Within MACE-MPA-0 (machine-learned potential), CaMoO2S (P4/mmm) is found to have a lowest q = 0 optical phonon frequency ν_opt (minus sign if imaginary) of -219.5 cm⁻¹.

Al₃P₂As (P3m1, #156) was studied in GGA-PBE, where its lowest q = 0 optical phonon frequency ν_opt (minus sign if imaginary) equals 78.73 cm⁻¹, its ε∞ (isotropic average) equals 8.538, its static refractive index n(0) averaged over directions equals 2.922 and its optical anisotropy Δn (ne − no) equals 0.000.

GaP (R-3m, #166) was studied in GGA-PBEsol, where its lowest q = 0 optical phonon frequency ν_opt (minus sign if imaginary) equals 69.48 cm⁻¹.

As measured, Si3N4 (P63/m) has an electronic permittivity of 4. Within GGA-PBEsol, beta-Si₃N₄ (initial space group P63/m) is found to have a lowest q = 0 optical phonon frequency ν_opt (minus sign if imaginary) of 174.1 cm⁻¹ and an ε∞ (isotropic average) of 4.317.